{"compound": "BaMoP2O8", "space_group": "C2/m, #12", "system": "+1.6% isotropic strain within the (001) plane", "method": "DFT (LDA)", "remark": "doubtful", "near-Fermi-level density of states (DOS, window half-width ≈ 0.4 eV) [states/eV per atom]": 0.260, "degree of spin polarisation around EF [%]": 88.33}
{"compound": "Tm6Co2In", "space_group": "Immm", "method": "DFT-PBE", "unit-cell parameter a [Å]": 9.299, "b-axis lattice constant [Å]": 9.453, "c lattice constant [Å]": 9.859}
{"compound": "CaSrCuO3", "space_group": "Imm2", "method": "PBE+rVV10L", "remark": "doubtful: it includes the strain energy of another functional's geometry", "E_form [eV atom⁻¹]": -2.17}
{"compound": "Cs2AuTlI6", "space_group": "P4/mmm, #123", "system": "pressure: 2 GPa", "method": "DFT-PBEsol", "cell volume per atom [Å³/atom]": 38.3}
{"compound": "RbZn2AsSe", "space_group": "I-4m2, #119", "method": "DFT-PBEsol", "E_form [eV atom⁻¹]": -0.38}
{"compound": "ordered Sn0.5Ge0.5O", "system": "atomically thin sheet, uniaxial strain of -1.2% parallel to the shortest primitive vector", "method": "DFT-PBEsol", "calculated band gap Eg [eV]": 2.91}
{"compound": "hexagonal gadolinium oxysulphide", "method": "DFT-PBEsol", "ρ [g/cm^3]": 7.540, "⟨dNN⟩ [Å]": 2.403, "unit-cell parameter a [Å]": 3.820, "c lattice constant [Å]": 6.597, "mean bond length between the Gd site and its 4 nearest neighbours [Å]": 2.289, "experiment": "density 7.3 g/cm³ (Tb-activated phosphor), a = 3.848, c = 6.641 Å (powder, XRD pattern fitting)"}
{"compound": "CrTaS2Se2", "space_group": "P3m1, #156", "system": "-0.75% isotropic strain within the (0001) plane", "method": "DFT (LDA)", "near-Fermi-level density of states (DOS, window half-width ≈ 0.2 eV) [states/eV per atom]": 0.496}
{"compound": "PbSrGe2O6", "space_group": "P4/mmm", "method": "SevenNet-0 (machine-learned potential)", "shear modulus (VRH average) [GPa]": 95.28, "Young's modulus (Voigt–Reuss–Hill average) [GPa]": 237.4, "elastic constant C11 [GPa]": 249.6, "elastic constant C12 [GPa]": 107.8, "elastic constant C13 [GPa]": 108.8, "elastic constant C33 [GPa]": 251.0}
{"compound": "Mg3Zn2O5", "space_group": "R-3m", "system": "-1% uniaxial strain along [1-100]", "method": "DFT-PBEsol", "E_strain [meV atom⁻¹]": 0.777, "longitudinal stress in uniaxial tension (+) or compression (−) [GPa]": -2.642}
{"compound": "ordered GeTe0.5S0.5", "space_group": "P4/mmm, #123", "method": "DFT-PBE", "cell volume per atom [Å³/atom]": 23.8}
{"compound": "HfZrGe2O8", "space_group": "I-4", "system": "-1.5% uniaxial strain along [001]", "method": "DFT-PBEsol", "avg. transverse strain εT [%]": 0.360}
{"compound": "Sr2OCl2", "space_group": "Cmmm, #65", "system": "in the Sr2OBr2 lattice", "method": "WC", "CBM effective mass [mₑ]": 0.56}
{"compound": "Ta2WMoS8", "space_group": "Cm", "system": "+2.4% biaxial strain in the (001) plane, other dimensions held", "method": "rev-vdW-DF2", "calculated band gap Eg [eV]": 0.00}
{"compound": "dibismuth tritelluride (Bi2Te3)", "system": "atomically thin sheet", "method": "revPBE+SOC", "calculated band gap Eg [eV]": 0.42}
{"compound": "ordered SnS1.5Se0.5", "space_group": "P3m1, #156", "system": "-1% isotropic strain within the (0001) plane", "method": "PBE+D3(BJ)", "cell volume per atom [Å³/atom]": 23.1}
{"compound": "In2BAs3", "space_group": "P3m1, #156", "system": "-0.5% [0001] uniaxial strain", "method": "DFT-PBEsol", "near-Fermi-level density of states (DOS, window half-width ≈ 0.2 eV) [states/eV per atom]": 0.066, "E_strain [meV atom⁻¹]": 0.273, "longitudinal stress in uniaxial tension (+) or compression (−) [GPa]": -0.662}
{"compound": "Fe8Co7Ni", "space_group": "P4/mmm", "system": "+2% biaxial strain in the (001) plane", "method": "DFT-PBE", "strain along the (001) plane normal [%]": -2.355}
{"compound": "GaBNP", "space_group": "P3m1", "method": "PBE+SOC", "cell volume per atom [Å³/atom]": 12.0}
{"compound": "ZrTa3Si4", "space_group": "Pm, #6", "system": "strained +3.6% in shear between [001] and [010]", "method": "DFT-PBEsol", "near-Fermi-level density of states (DOS, window half-width ≈ 0.2 eV) [states/eV per atom]": 0.483, "E_strain [meV atom⁻¹]": 8.931, "shearing stress (τ) [GPa]": 5.131}
{"compound": "ordered Hf0.4Zr0.2Ti0.4N", "space_group": "Imm2, #44", "system": "+1.6% isotropic strain within the (100) plane", "method": "DFT-PBEsol", "near-Fermi-level density of states (DOS, window half-width ≈ 0.2 eV) [states/eV per atom]": 0.400}
{"compound": "Sn4Ge2Se3Te3", "space_group": "P3m1, #156", "method": "DFT (LDA)", "remark": "doubtful: the gap is so narrow that the bands may be crossed or inverted", "calculated minimum direct band gap [eV]": 0.192}
{"compound": "iron distannide (FeSn2)", "space_group": "Fmmm, #69", "system": "-1% [001] uniaxial strain", "method": "CHGNet 0.3.0 (machine-learned potential)", "E_strain [meV atom⁻¹]": 0.281, "longitudinal stress in uniaxial tension (+) or compression (−) [GPa]": -0.518}
{"compound": "VWO5", "space_group": "Pmma", "method": "PET-OMat-S (machine-learned potential)", "cell volume per atom [Å³/atom]": 11.7}
{"compound": "CuBiSCl2", "space_group": "Cmcm, #63", "system": "+1% [100] uniaxial strain", "method": "PET-OMat-S+D3(BJ) (machine-learned potential)", "E_strain [meV atom⁻¹]": 0.262, "longitudinal stress in uniaxial tension (+) or compression (−) [GPa]": 0.422}
{"compound": "tantalum disilicide (TaSi2)", "space_group": "I4/mmm, #139", "method": "PET-OMat-S (machine-learned potential)", "cell volume per atom [Å³/atom]": 14.8, "experiment": "TaSi2 (P6422): volume 14.47 Å³/atom (diffraction)"}
{"compound": "ordered HfGe0.5Si0.5O4", "space_group": "I-4, #82", "method": "SevenNet-l3i5 (machine-learned potential)", "remark": "without LO-TO splitting", "maximum zone-center phonon frequency (no LO-TO splitting) [cm-1]": 813}
{"compound": "orthorhombic calcium dihydride", "system": "strained +6.75% in shear between [001] and [100]", "method": "DFT-PBE", "E_strain [meV atom⁻¹]": 5.959, "shearing stress (τ) [GPa]": 2.367}
{"compound": "Ag2TiWS6", "space_group": "R3", "method": "MACE-MPA-0 (machine-learned potential)", "elastic constant C11 [GPa]": 65.07, "elastic constant C12 [GPa]": 70.37, "elastic constant C13 [GPa]": 32.95, "elastic constant C33 [GPa]": 70.30, "elastic constant C44 [GPa]": -17.73}
{"compound": "MnZn", "space_group": "Pm-3m, #221", "method": "WC", "near-Fermi-level density of states (DOS, window half-width ≈ 0.2 eV) [states/eV per atom]": 0.505, "mean Fermi velocity ⟨vF⟩ [10⁵ m/s]": 3.089, "degree of spin polarisation around EF [%]": -55.26, "largest single-site spin moment (m_max) [Bohr magnetons]": 2.769, "experiment": "Mn0.50Zn0.50 (alloy, β1, CsCl type, Pm-3m): ordered moment 3.4 μB (for Mn, canted, total Mn moment, neutron diffraction)"}
{"compound": "HfTaSn2S8", "system": "atomically thin sheet, in-plane εxx = εyy = -0.75%", "method": "DFT (LDA)", "near-Fermi-level density of states (DOS, window half-width ≈ 0.2 eV) [states/eV per atom]": 0.136, "E_strain [meV atom⁻¹]": 1.197, "mean normal membrane stress (tension positive) [N/m]": -0.714}
{"compound": "TeMoO6", "space_group": "P4/mbm, #127", "method": "SevenNet-0 (machine-learned potential)", "lowest zone-center optical phonon frequency (negative if imaginary) [cm-1]": -238.7}